We ran GGA-PBE on InGa2Sb3 (indium gallium antimonide) (No. 186) and found that its density is 5.325 g/cm³, its mean distance to the nearest neighbour is 2.727 Å, its lattice constant a is 4.484 Å, its lattice constant c is 22.20 Å and its mean distance from the Sb site to its 4 nearest neighbours is 2.757 Å. When the Mn-Fe-Ni compound MnFeNi6 (No. 123) (-3% biaxial strain parallel to (001)) is calculated with DFT-LDA, the magnetic moment is 1.16 μB/atom. When Al3As2Sb (I-4m2) is calculated with PET-OMAD-S (machine-learned potential), the lowest optical phonon at the zone centre (negative if imaginary) is 69.33 cm⁻¹. We ran SevenNet-l3i5 (machine-learned potential) on Ta2NbCN2 (Cm) and found that its volume is 11.9 Å³/atom. We ran GGA-PBEsol on AlP (P-6m2) and found that its volume is 16.4 Å³/atom. When Ca2CuNiO6 (calcium copper nickel oxide) (No. 123) is calculated with BLYP (remark: doubtful: it includes the strain energy of another functional's geometry), the formation energy is -1.52 eV/atom. We ran GGA-PBEsol on TiCrC2 (titanium chromium carbide) (No. 166) (+1.5% biaxial strain parallel to (11-20)) and found that its lattice constant c is 14.64 Å, its density is 5.634 g/cm³, its mean distance to the nearest neighbour is 2.063 Å, its shortest distance from C to its first shell of neighbours is 2.043 Å, its longest distance from C to its first shell of neighbours is 2.143 Å and its strain normal to the (11-20) plane is -0.880 %. We ran GGA-PBEsol on the Ta-W-Rh-Co compound TaWRh3Co3 (No. 115) and found that its magnetic moment is 0.02 μB/atom. We ran GGA-PBE on Mn2Cd2N (manganese cadmium nitride) (No. 65) and found that its lattice constant a is 5.452 Å, its lattice constant b is 5.610 Å, its lattice constant c is 5.078 Å, its density is 7.456 g/cm³ and its mean distance to the nearest neighbour is 2.226 Å. We ran GGA-PBEsol on Hf5CN4 (No. 87) and found that its volume is 11.5 Å³/atom. We ran MACE-MPA-0 (machine-learned potential) on RbKPb2Cl6 (rubidium potassium lead chloride) (No. 123) and found that its lowest optical phonon at the zone centre (negative if imaginary) is -49.93 cm⁻¹. We ran r²SCAN+D3(BJ) on PI3 (phosphorus(III) iodide) (No. 148) ([1-100] axis strained uniaxially by -1.5%) and found that its lattice constant c is 21.76 Å, its density is 4.348 g/cm³, its mean distance to the nearest neighbour is 2.488 Å, its shortest distance from P to its first shell of neighbours is 2.487 Å and its longest distance from P to its first shell of neighbours is 2.491 Å. Experimentally, unstrained PI3 (phase not stated) has a density of 4.385 g/cm³ (78 K). We ran SevenNet-l3i5 (machine-learned potential) on AlBiYScO6 (No. 146) and found that its bulk modulus is 143 GPa. When rock-salt stannous telluride (No. 225) is calculated with PET-OMAD-S (machine-learned potential), the volume is 31.0 Å³/atom. Experimentally, it has a volume of 31.45 Å³/atom (diffraction). We ran MACE-MPA-0 (machine-learned potential) on Ge2BiSb3Te8 (Pm) and found that its formation energy is -0.03 eV/atom. When yellow thallium monoiodide is calculated with DFT-LDA, the formation energy is -0.82 eV/atom. Measurements on it find a formation enthalpy of -31.1 kcal/mol (298 K). When VReS4 (P-3m1) (+1.5% biaxial strain in the (0001) plane) is calculated with r²SCAN, the magnetic moment is 0.24 μB/atom. We ran GGA-PBEsol on ferruccite (NaBF4) (Cmcm) and found that its formation energy is -2.97 eV/atom. Experiment gives NaBF4 (Cmcm) a formation enthalpy of -1774 kJ/mol (single crystal, 298 K). When high quartz (silicon(IV) oxide) (under an applied pressure of 10 GPa) is calculated with DFT-LDA, the calculated smallest direct gap is 7.268 eV. Experimentally, SiO2 (P42/mnm) at ambient pressure has an optical gap of 8.75 eV (single crystal, 290 K, optical absorption threshold). When CoMo (Pm-3m) is calculated with r²SCAN, the volume is 13.5 Å³/atom. When a 2D sheet of La2GeBr2 (biaxially strained in plane by +2.4%) is calculated with DFT-LDA, the ionization potential is 4.83 eV. We ran DFT-LDA on Ge2SiN4 (No. 9) (-1.5% biaxial strain parallel to (100)) and found that its calculated band gap is 2.70 eV. We ran RPBE+D3 on MgO (magnesium monoxide) (No. 225) and found that its hole mass (harmonic mean over directions) is 0.942 m_e. We ran LDA (VWN) on 4H-SiC (P63mc) (-2.4% biaxial strain in the (0001) plane) and found that its hole mass (harmonic mean over directions) is 0.753 m_e. As measured, unstrained SiC (4H, P63mc) has a hole mass of 1 m_e (300 K).